compound	symmetry	system	functional	remark	theoretical minimum direct band gap [eV]	observed
InTaS2Se2	Pm	-	r2SCAN+rVV10	-	0.414	-
MgCd2O3	P3m1	(11-20) surface, 6.9 Å film	RPBE	-	1.257	-
ZnCd2Se2Te (11-20) surface	P3m1	d_slab = 8.8 Å	PBE	-	1.394	-
high-temperature LaBO3	-	-	PBE	-	4.364	-
rutile SnO2 (001) surface	P42/mnm	d_slab = 4.9 Å	PBE	-	0.759	SnO2 (P42/mnm): band gap = 3.6 eV (n-type)
InAlN2 (11-20) surface	P3m1	d_slab = 5.0 Å	HSE06@PBE	-	1.792	Al0.5In0.5N (alloy, wurtzite, P63mc): optical gap = 2.56 eV (film, sputtered on sapphire, degenerate n-type 10^20-10^21 cm-3, Burstein-Moss shifted)
Sn3GeS8	P2/m	two-dimensional (2D) nanosheet, 1L	PBE0@PBE	-	2.793	-
3R-MoS2	-	-	LDA	-	1.783	-
InSe	R3m	-	optB88-vdW	doubtful: the gap is so narrow that the bands may be crossed or inverted	0.090	smallest direct gap = 1.35 eV (rhombohedral)
MgZnSSe (11-20) surface	P3m1	d_slab = 7.9 Å	PBE0@PBE	-	4.416	-
ZrTiO4 (001) surface	P2/c	d_slab = 5.1 Å	HSE06	doubtful: the cells may differ in a second way, such as a distortion that only some of them made, so their differences needn't come from the stated change	4.183	bulk ZrTiO4 (alloy, Pbcn): band gap = 3.65 eV (diffuse reflectance at room temperature)
MgCdZnO3 (11-20) surface	P3m1	d_slab = 8.4 Å	PBE	-	1.276	-